{"compound": "rhombohedral Na4LiI5", "space_group": "R-3m, No. 166", "method": "mBJ", "remark": "doubtful", "mh* (harmonic average over directions) [m_0]": 1.295}
{"compound": "trigonal Cd4HgZnTe6", "space_group": "P3m1, No. 156", "system": "+3% uniaxial deformation along [0001]", "method": "GGA-PBEsol", "strain energy [meV/atom]": 5.362, "σ (uniaxial, tension positive) [GPa]": 1.812}
{"compound": "tetragonal Sr2Zr2N5", "space_group": "P4/mmm, No. 123", "method": "DFT-LDA", "formation energy from the elements [eV atom⁻¹]": -1.1}
{"compound": "tetragonal Ni3Sb", "space_group": "I4/mmm, No. 139", "method": "r2SCAN meta-GGA", "c13 [GPa]": 167.0, "c33 [GPa]": 231.7, "c44 [GPa]": 73.86, "Poisson's ratio (Hill)": 0.362, "polycrystalline P-wave velocity [km s⁻¹]": 5.171, "polycrystalline shear wave velocity [km s⁻¹]": 2.402}
{"compound": "trigonal Ta3W2Mo4", "space_group": "P-3m1, No. 164", "method": "HSE06 hybrid DFT", "formation energy from the elements [eV atom⁻¹]": -0.1}
{"compound": "tetragonal Ta2Pt9Ni", "space_group": "P4/mmm, No. 123", "method": "GGA-PBEsol", "remark": "without LO-TO splitting", "ω_max(Γ) [cm⁻¹]": 191}
{"compound": "tetragonal Cs2ZnCdAs2", "space_group": "P-4m2, No. 115", "method": "GGA-PBEsol", "atomic volume [Å³/atom]": 29}
{"compound": "trigonal Nb4Ta3Mo2", "space_group": "P-3m1, No. 164", "method": "r2SCAN meta-GGA", "unit cell dimension a [angstrom]": 4.644, "lattice constant c [angstrom]": 8.374, "ρ [g/cm³]": 11.75, "mean distance to the closest neighbouring atom [angstrom]": 2.763, "d_min(Nb–first shell) [angstrom]": 2.771, "d_max from Nb to its first coordination shell [angstrom]": 2.862}
{"compound": "C28H16N2", "space_group": "C2/c", "system": "at 6 GPa", "method": "MACE-MPA-0+D3(BJ) (machine-learned potential)", "remark": "doubtful: it relaxed to a cell whose proportions differ from the given one's by over 8%", "atomic volume [Å³/atom]": 8, "experimental value": "C28H16N2 (C2/c) at ambient pressure: volume = 10.38 Å³/atom (190 K, diffraction)"}
{"compound": "rhombohedral Nb2Ru3Sn2", "space_group": "R3m, No. 160", "system": "sheared by +2.25% between the [1-100] and [11-20] axes", "method": "HSE06 hybrid DFT", "calculated bandgap energy [eV]": 0.6}
{"compound": "CsRb2CoO4", "space_group": "I-4m2", "method": "SCAN+rVV10", "mh* (harmonic average over directions) [m_0]": 2.272, "maximum local spin moment [μB]": 1.994}
{"compound": "triclinic Cd2CuC10N4O8H14Cl4", "space_group": "P-1, No. 2", "method": "GGA-PBEsol", "formation energy from the elements [eV atom⁻¹]": -0.6}
{"compound": "orthorhombic La3Pd4Ag4", "space_group": "Immm, No. 71", "method": "GGA-PBEsol", "calculated bandgap energy [eV]": 0.0}
{"compound": "orthorhombic SiGeO4", "space_group": "Cmmm, No. 65", "method": "GW (G₀W₀@PBE)", "calculated bandgap energy [eV]": 5.7}
{"compound": "hexagonal Pd2BiTe", "space_group": "P-6m2, No. 187", "system": "+2.4% uniaxial deformation along [1-100]", "method": "HSE06 hybrid DFT", "D(E) averaged from about 0.2 eV below to about 0.2 eV above EF [states/eV per atom]": 0.383, "mean magnitude of the group velocity on the Fermi surface [10⁵ m/s]": 6.501, "strain energy [meV/atom]": 1.705, "σ (uniaxial, tension positive) [GPa]": 1.230}
{"compound": "orthorhombic ZnGaSnSb3", "space_group": "Imm2, No. 44", "method": "PET-OMAD-S (machine-learned potential)", "remark": "without LO-TO splitting", "ω_max(Γ) [cm⁻¹]": 207}
{"compound": "monoclinic Ag2Sn3GeTe6", "space_group": "C2/m, No. 12", "method": "r2SCAN meta-GGA", "D(E) averaged from about 0.4 eV below to about 0.4 eV above EF [states/eV per atom]": 0.319}
{"compound": "hexagonal Lu6PdIn2", "space_group": "P-62m, No. 189", "method": "WC", "D(E) averaged from about 0.2 eV below to about 0.2 eV above EF [states/eV per atom]": 1.283}
{"compound": "cubic Ru3GaC", "space_group": "Pm-3m, No. 221", "method": "r2SCAN meta-GGA", "bulk modulus [GPa]": 269}
{"compound": "trigonal Sn3S5Te", "space_group": "P31m, No. 157", "method": "HSE03", "calculated direct gap Eg,dir [eV]": 1.680}
{"compound": "tetragonal dimanganese boride (Mn2B)", "space_group": "I4/mcm, No. 140", "system": "under an applied pressure of 6 GPa", "method": "GGA-PBEsol", "D(E) averaged from about 0.2 eV below to about 0.2 eV above EF [states/eV per atom]": 0.792}
{"compound": "Sn2SeTe", "system": "2D sheet, -1.2% in-plane biaxial strain", "method": "r2SCAN-L", "strain energy [meV/atom]": 2.366, "average in-plane stress σ2D (+ tensile, − compressive) [N/m]": -1.339}
{"compound": "tetragonal Au3Cd4", "space_group": "I4/mmm, No. 139", "method": "PET-OMat-S (machine-learned potential)", "c44 [GPa]": 21.94, "Poisson's ratio (Hill)": 0.429}
{"compound": "Ta2Pt2AlIn", "space_group": "P-4m2", "method": "HSE06 hybrid DFT", "calculated bandgap energy [eV]": 1.4}
{"compound": "monoclinic C7H8P4Te", "space_group": "P21, No. 4", "method": "HSE06+D3(BJ)", "calculated direct gap Eg,dir [eV]": 1.095, "mh* (harmonic average over directions) [m_0]": 0.688}
{"compound": "LaMnC2", "space_group": "P41", "method": "r2SCAN meta-GGA", "D(E) averaged from about 0.4 eV below to about 0.4 eV above EF [states/eV per atom]": 0.264, "spin polarisation of the electronic states near the Fermi level [%]": -10.21, "maximum local spin moment [μB]": 2.912}
{"compound": "La3Cu2Zn4", "space_group": "C2/m", "method": "AM05", "D(E) averaged from about 0.2 eV below to about 0.2 eV above EF [states/eV per atom]": 0.850}
{"compound": "Co3Ir3Al5Ge", "space_group": "Cmm2", "method": "MACE-MPA-0 (machine-learned potential)", "lowest optical phonon frequency at Γ (imaginary shown as negative) [cm⁻¹]": 106.1}
{"compound": "trigonal Ta5Mo", "space_group": "P-3m1, No. 164", "method": "EAM (force field)", "lowest optical phonon frequency at Γ (imaginary shown as negative) [cm⁻¹]": 94.91}
{"compound": "orthorhombic In2B2As3Bi", "space_group": "Fmm2, No. 42", "method": "r2SCAN meta-GGA", "formation energy from the elements [eV atom⁻¹]": 0.2}
{"compound": "tetragonal Nb5Au3", "space_group": "P4/mmm, No. 123", "method": "r2SCAN meta-GGA", "formation energy from the elements [eV atom⁻¹]": -0.1}
{"compound": "trigonal CsRbTeSe", "space_group": "P3m1, No. 156", "method": "HSE06 hybrid DFT", "formation energy from the elements [eV atom⁻¹]": -1.0}